Calculated properties

* RbCuZrSe3 [No. 63], geometry optimized at the r²SCAN+rVV10 level: an optimally tuned hybrid with spin-orbit coupling calculated electronic band gap 1.24 eV; vs observed: band gap = 0.95 eV (diffuse reflectance)
* Pd3P2S8 [P-3m1]: DFT-LDA E_f -0.34 eV atom⁻¹
* iron pyrite (FeS2): vdW-DF3-opt2 magnetic moment 0.00 μB/atom
* phosphorus pentaselenide [No. 14], geometry optimized at the r²SCAN+rVV10 level: HSE calculated electronic band gap 1.98 eV
* AlSb [F-43m]: vdW-DF-cx bulk modulus K 54 GPa; vs observed: bulk modulus = 57 GPa (zincblende, EDXD)
* CuHg(SeO3)2 [No. 14]: AM05 (remark: it relaxed far from the starting structure; in its own antiferromagnetic order) magnetic moment 0.00 μB/atom
* tetragonal thallium indium diselenide: PBE0 cell volume per atom 29.0 A^3/atom; vs observed: volume = 27.90 Å³/atom (diffraction)
* L12 LuPt3 [Pm-3m]: revPBE+D3 magnetic moment 0.00 μB/atom
* CsSbS2 [P21/c]: optB86b-vdW E_f -0.82 eV atom⁻¹
* α-Ce3Al: BLYP E_f -0.19 eV atom⁻¹; vs observed: formation enthalpy = -22 kcal/mol (298 K)
* W10O29 [No. 10]: optB86b-vdW magnetic moment 0.00 μB/atom
* samarium chromite [No. 62]: LAK (remark: 4f moments left out) spin magnetic moment of Cr 2.40 μB
* iridium(III) sulfide [No. 60]: HSE06, corrected for spin-orbit coupling calculated electronic band gap 1.74 eV
* antimony pentoxide [No. 15]: optB88-vdW calculated smallest direct band-gap energy Eg,dir 0.62 eV
* 1T-vanadium diselenide [No. 164]: OFR2 a-axis lattice constant 3.338 Å, length of lattice vector c 6.131 Å; vs observed: a = 3.355, c = 6.134 Å (CdI2 type)
* eta′-Cu6Sn5: optB88-vdW cell volume per atom 18.4 A^3/atom; vs observed: volume = 17.78 Å³/atom (diffraction)